Simulation summary

When O8PbRe2 (P31m) is measured, the volume is 15.33 Å³/atom (diffraction).
Task: estimate the r2SCANh result for O8PbRe2 (space group P-3m1, no. 164).
Answer: V/N 17.4 A^3/atom

Task: estimate the r²SCAN result for Rb2PbTa2O7 (space group Fmm2).
Answer: V/N 15.2 A^3/atom

Task: estimate the r²SCAN result for AuLaSi (space group P213, no. 198).
Answer: V/N 23.7 A^3/atom

Task: estimate the r2SCAN+rVV10 result for Br5Eu4P (space group C2/m, no. 12).
Answer: V/N 32.8 A^3/atom

Q: What does r2SCAN+rVV10 give for CsNb2RuTe6 (space group P21/m, no. 11)?
A: The V/N is 33.9 A^3/atom.

Experiment gives KCl (Fm-3m) a volume of 31.15 Å³/atom (diffraction).
Task: estimate the r2SCAN+rVV10 result for B2 KCl (space group Pm-3m).
Answer: V/N 26.0 A^3/atom

Task: estimate the r²SCAN result for BrF4Na (space group I4/mcm, no. 140).
Answer: V/N 14.2 A^3/atom

Q: What does r2SCAN+rVV10 give for Rb2SnSrTe4 (space group I-42m, no. 121)?
A: The V/N is 38.2 A^3/atom.

Q: What does r²SCAN give for NdCu2Ge2 (space group I4/mmm)?
A: The V/N is 17.4 A^3/atom.

Task: estimate the r²SCAN result for Cl6MnNa2 (space group R-3, no. 148).
Answer: V/N 23.6 A^3/atom

Q: What does r²SCAN give for ThZrO4 (space group P4/mmm)?
A: The V/N is 12.8 A^3/atom.

Q: What does r2SCAN+rVV10 give for vacancy-ordered double perovskite Rb2SnBr6 (space group Fm-3m)?
A: The V/N is 33.0 A^3/atom.